Simulation summary

tetragonal AgYSn2 (P4/mmm) by SCAN → atomic volume 23.1 A^3/atom
cubic lanthanum trialuminide (Pm-3m) by GGA-PBEsol → atomic volume 21.4 A^3/atom
Pd7In (I4/mmm) by GGA-PBEsol → atomic volume 15.1 A^3/atom
tetragonal Cu2ZnGeTe4 (I-42m), -1.5% uniaxial strain along [100] by r²SCAN → atomic volume 27.1 A^3/atom
monoclinic Zr10AgAu (C2/m) by r²SCAN → atomic volume 21.9 A^3/atom
cubic Laves phase TiCo2, +2% biaxial strain in the (110) plane by PET-MAD-S 1.6 (machine-learned potential) → atomic volume 12.1 A^3/atom; vs experiment: unstrained TiCo2 (Fd-3m): volume = 12.55 Å³/atom (diffraction)
tetragonal TiHg (P4/nmm) by rMS-RPBEl → atomic volume 19.1 A^3/atom; vs experiment: TiHg (P4/mmm): volume = 18.29 Å³/atom (diffraction)
Nb2Se5 (C2/c) by HSE12s → atomic volume 24.9 A^3/atom
trigonal barium zinc oxysulfide (P3m1) by GGA-PBEsol → atomic volume 20.8 A^3/atom; vs experiment: BaZnOS (Cmcm): volume = 19.47 Å³/atom (240 K, diffraction)
monoclinic Pb2CdSnSe4 (P2/m) by PET-OMAD-S (machine-learned potential) → atomic volume 26.2 A^3/atom
triclinic AlPOS3 (P1) by r²SCAN → atomic volume 21.0 A^3/atom
trigonal Mg2Al2S3Te2 (P-3m1), at 4.5 GPa by r2SCAN+D3(BJ) → atomic volume 21.8 A^3/atom
monoclinic Pt2Cu2AsPS4 (Cm), at 4 GPa by MACE-MPA-0 (machine-learned potential) → atomic volume 16.9 A^3/atom
tetragonal AlBAs2 (P-4m2), -1% biaxial strain in the (100) plane by r²SCAN → atomic volume 17.8 A^3/atom
cubic tantalum carbide by GGA-PBEsol → atomic volume 10.9 A^3/atom; vs experiment: volume = 11.04 Å³/atom (diffraction)
β-lithium nitride (P63/mmc) by SevenNet-l3i5 (machine-learned potential) → atomic volume 8.7 A^3/atom; vs experiment: Li3N (P6/mmm): volume = 11.36 Å³/atom (diffraction)